Crystal & Symmetry & System & Theory & CBM depth below vacuum [eV] & measured \\
\hline
alpha-SnSe & Pnma, No. 62 & (011) facet, terminated by Sn over Se, from the bulk band edges & r2SCAN+rVV10 & 3.89 & SnSe (orthorhombic (GeS-type, Pnma)): electron affinity 4.03 eV ((100) face, photoemission plus optical absorption) \\
ordered Hg$_{0.5}$Cd$_{0.5}$O & C2/m, No. 12 & (11$\bar{1}$) facet, terminated by O over HgCd, from the bulk band edges & DFT (r2SCAN) & 4.57 & - \\
B6 Ga1 O18 Sc1 Sr6 & R$\bar{3}$, No. 148 & (31$\bar{4}$2) facet, terminated by 2 O over Sr$_{2}$B$_{3}$O$_{4}$, from the bulk band edges & DFT (r2SCAN) & 0.67 & - \\
Pb2(HF2)(PF6)F2 & P-1 & (101) surface, ending in Pb over F, from the bulk band edges & hybrid DFT (HSE06) & 1.13 & - \\
Mg2Si2As3P & C2 & (110) surface, ending in half a plane of As over Mg, from the bulk band edges & DFT (r2SCAN) & 3.45 & - \\
GeNF & Cmc21 & (010) surface, ending in F over Ge, from the bulk band edges & hybrid DFT (HSE06) & 5.30 & - \\
In1 O9 Ta3 & P2$_{1}$/m, No. 11 & (001) facet, terminated by 2 O over In, from the bulk band edges & hybrid DFT (HSE06) & 3.85 & - \\
Al1 B1 Cu2 Se4 & I$\bar{4}$, No. 82 & (101) facet, terminated by Cu over Se, from the bulk band edges & DFT (r2SCAN) & 3.24 & - \\
Sr6Al7O16F & I-42d & (110) surface, ending in O (out of AlO) over half a plane of Al2O4, Al, O, SrO2, Al (out of AlO) and Sr, from the bulk band edges & hybrid DFT (HSE06) & 1.60 & - \\
α-TeO$_{2}$ & P4$_{1}$2$_{1}$2, No. 92 & (101) facet, terminated by Te over O, from the bulk band edges & hybrid DFT (HSE06) & 2.83 & - \\
As4 Ba4 Ti1 & P$\bar{4}$3n, No. 218 & (100) facet, terminated by 2 Ba over 2 As (out of Ba$_{4}$As$_{2}$) and Ti, from the bulk band edges & hybrid DFT (HSE06) & 1.05 & - \\
BaSi2O5 & C2/c & (100) surface, ending in half a plane of O over half a plane of SiO, half a plane of SiO, half a plane of O and O, from the bulk band edges & DFT (r2SCAN) & 2.24 & - \\